At the PBEsol+D3 level, CuBiS3 (R-3c, No. 167) (under 6 GPa) (remark: doubtful) shows a density of states within about 0.2 eV of the Fermi level of 0.361 states/eV per atom.
At the DFT-r2SCAN level, potassium hexafluoroiridate(IV) (K2IrF6) (P-3m1, No. 164) (remark: without LO-TO splitting) shows a highest zone-center phonon of 609 cm-1.
According to PET-OMat-S (machine-learned potential), TaNb3Co8 (R3m) (+2% biaxial strain in the (0001) plane) has a volume of 13.0 Å³/atom.
According to DFT (LDA), rocksalt lithium bromide (Fm-3m, No. 225) has a static dielectric constant of 11.6. When it is measured, the static permittivity is 13.25 (tabulated).
At the PET-OMat-S (machine-learned potential) level, BaFe2ZrO6 (P4/mmm, No. 123) shows a lowest optical phonon at the zone centre (negative if imaginary) of -271.3 cm⁻¹.
At the r2SCAN+rVV10 level, GaBAsP (R3m) shows a lowest optical phonon at the zone centre (negative if imaginary) of 105.0 cm⁻¹.
According to DFT-r2SCAN, Si9Ge3N16 (P1) (-1.5% biaxial strain in the (100) plane, other dimensions held) (remark: without LO-TO splitting) has a highest zone-center phonon of 1068 cm-1.
According to DFT-r2SCAN, lithium zinc antimonide (LiZnSb) (P4/nmm, No. 129) ((100) plane strained biaxially by +1%) has a volume of 21.2 Å³/atom.